Simulation summary

intermetallic Ti$_3$Cu$_2$ [I4/mmm, no. 139], lattice parameters set to Zr$_3$Cu$_2$ values by PET-OMat-S (machine-learned potential) (remark: without LO-TO splitting) → maximum zone-center phonon frequency (no LO-TO splitting) 175 cm^-1
fluorite-type NiSi$_2$, under biaxial strain of +2.25% in the (110) plane by hybrid DFT (HSE06) (remark: without LO-TO splitting) → maximum zone-center phonon frequency (no LO-TO splitting) 340 cm^-1
intermetallic RhPt$_2$Sn [P4/mmm, no. 123], +2.4% [110] uniaxial strain, lateral dimensions fixed by DFT-PBEsol (remark: without LO-TO splitting) → maximum zone-center phonon frequency (no LO-TO splitting) 193 cm^-1
hafnium telluride HfTe$_4$ [P4/mcc, no. 124] by DFT (r2SCAN) (remark: without LO-TO splitting) → maximum zone-center phonon frequency (no LO-TO splitting) 166 cm^-1
rubidium iron fluoride RbFeF$_6$ [R$\bar{3}$m, no. 166] by hybrid DFT (HSE06) (remark: without LO-TO splitting) → maximum zone-center phonon frequency (no LO-TO splitting) 686 cm^-1
barium aluminum vanadium oxide Ba$_2$AlVO$_6$ [Fm$\bar{3}$m, no. 225] by N12 (remark: without LO-TO splitting) → maximum zone-center phonon frequency (no LO-TO splitting) 708 cm^-1
Na$_2$CN$_2$ [C2/m, no. 12] by DFT-PBEsol (remark: without LO-TO splitting) → maximum zone-center phonon frequency (no LO-TO splitting) 2049 cm^-1
ordered Mg$_{0.4}$Zn$_{0.6}$S$_{0.6}$Te$_{0.4}$ [R3m, no. 160], +1% axial strain in the [1$\bar{1}$00] direction by DFT-PBEsol (remark: without LO-TO splitting) → maximum zone-center phonon frequency (no LO-TO splitting) 356 cm^-1
Ga$_2$NP [P3m1, no. 156] by BEEF-vdW (remark: without LO-TO splitting) → maximum zone-center phonon frequency (no LO-TO splitting) 597 cm^-1
intermetallic NbRh [P4/mmm, no. 123] by optB88-vdW (remark: without LO-TO splitting) → maximum zone-center phonon frequency (no LO-TO splitting) 214 cm^-1
In$_5$SnSb$_3$Te [P1, no. 1] by DFT-PBEsol (remark: without LO-TO splitting) → maximum zone-center phonon frequency (no LO-TO splitting) 186 cm^-1
Ge$_3$Pb$_3$C$_2$ [R3m, no. 160] by MACE-MPA-0 (machine-learned potential) (remark: without LO-TO splitting) → maximum zone-center phonon frequency (no LO-TO splitting) 542 cm^-1
reidite-type HfSiO$_4$, under biaxial strain of +2.4% in the (110) plane by DFT (r2SCAN) (remark: without LO-TO splitting) → maximum zone-center phonon frequency (no LO-TO splitting) 887 cm^-1 [measured: unstrained HfSiO4 (I41/amd): highest zone-centre phonon = 1022 cm⁻¹ (powder, Raman spectroscopy)]
ordered In$_{0.2}$Al$_{0.8}$Sb$_{0.2}$As$_{0.8}$ [R3m, no. 160], under biaxial strain of -1% in the (11$\bar{2}$0) plane by hybrid DFT (HSE06) (remark: without LO-TO splitting) → maximum zone-center phonon frequency (no LO-TO splitting) 389 cm^-1
3R-NbSe$_2$, (0001) in-plane biaxial strain of +1%, no out-of-plane cell relaxation by BEEF-vdW (remark: without LO-TO splitting) → maximum zone-center phonon frequency (no LO-TO splitting) 266 cm^-1
ordered Sr$_{0.5}$Ca$_{0.5}$AuGa [P$\bar{3}$m1, no. 164], -0.75% axial strain in the [1$\bar{1}$00] direction by SevenNet-0 (machine-learned potential) (remark: without LO-TO splitting) → maximum zone-center phonon frequency (no LO-TO splitting) 177 cm^-1